DFT (PBE) predicts that Pt (Fm-3m) (-2.4% uniaxial strain along [110], other dimensions held) has a calculated band gap of 0.00 eV. In the lab, unstrained Pt (Fm-3m) shows a band gap of 0 eV (a metal, no gap).
DFT (PBE) gives BN (F-43m) a directionally averaged hole effective mass (harmonic mean) of 0.523 m₀, a Hill-averaged shear modulus G_H of 381.6 GPa, an E_Hill of 852.8 GPa, a C11 of 779.5 GPa, a C12 of 167.5 GPa and a C44 of 442.2 GPa. As measured, BN (F-43m) has a shear modulus of 409 GPa (cubic, isotropic average), a Young's modulus of 862 GPa (cubic, 298 K), a C11 of 820 GPa (cubic (c-BN)), a C12 of 190 GPa and a C44 of 480 GPa.
MACE-MPA-0 (machine-learned potential) gives zinc-blende ZnS (F-43m) (+2% biaxial strain in the (001) plane, other dimensions held) a strain energy per atom of 7.339 meV/atom and an average in-plane stress (σ_xx + σ_yy)/2 (tensile > 0) of 2.783 GPa.
PET-MAD-S 1.6 (machine-learned potential) gives BAl2P2As (P3m1) (remark: without LO-TO splitting) a highest optical phonon frequency at Γ of 690 cm⁻¹.
PET-OMAD-S (machine-learned potential) gives RuWMo2 (Fm-3m) a volume per atom of 15.0 Å³/atom.
DFT (PBE) gives YTi3N4 (#221) a compression modulus of 230 GPa.
DFT (LDA) gives RbInSe2 (#166) a calculated minimum vertical band gap of 1.091 eV.
WC gives L12 ScIn3 (remark: doubtful) a mean Fermi speed of 5.959 10⁵ m/s.
MS2 gives half-Heusler TiNiSn (pressure: 7.5 GPa) a volume per atom of 16.1 Å³/atom. Measurements on TiNiSn (F-43m) at ambient pressure find a volume of 17.44 Å³/atom (diffraction).
DFT (PBEsol) predicts that LuBi2O4I (P4/mmm) has a calculated minimum vertical band gap of 1.832 eV.
DFT (PBEsol) predicts that ordered Sc0.75Al0.25N (#139) (under biaxial strain of +0.5% in the (001) plane) has a unit cell dimension a of 4.426 Å, a c of 8.670 Å, a ρ of 4.261 g/cc, a ⟨d_NN⟩ of 2.142 Å, a shortest N–X distance (X in the first shell) of 2.083 Å and a maximum first-shell bond length around nitrogen of 2.252 Å.
DFT (PBEsol) gives ordered Hf0.5Zr0.25Ti0.25N (#139) a compression modulus of 280 GPa.
EAM (force field) gives ordered W0.25Mo0.75 (#123) a volume per atom of 15.8 Å³/atom.
DFT (r2SCAN) predicts that CsCl-type YAu (remark: without LO-TO splitting) has a highest optical phonon frequency at Γ of 100 cm⁻¹.
DFT (PBEsol) predicts that Hf2TiCN2 (#156) has a density of states N(E) averaged over approximately E_F ± 0.2 eV of 0.299 states/eV per atom, a Hill-averaged shear modulus G_H of 182.1 GPa, an E_Hill of 444.5 GPa, a C11 of 496.6 GPa, a C12 of 131.6 GPa and a C13 of 162.8 GPa.
DFT (r2SCAN) gives blue gold (AuIn2) (under biaxial strain of -2% in the (001) plane) a density of states N(E) averaged over approximately E_F ± 0.2 eV of 0.322 states/eV per atom, a mean Fermi speed of 12.04 10⁵ m/s and an average in-plane stress (σ_xx + σ_yy)/2 (tensile > 0) of -1.603 GPa.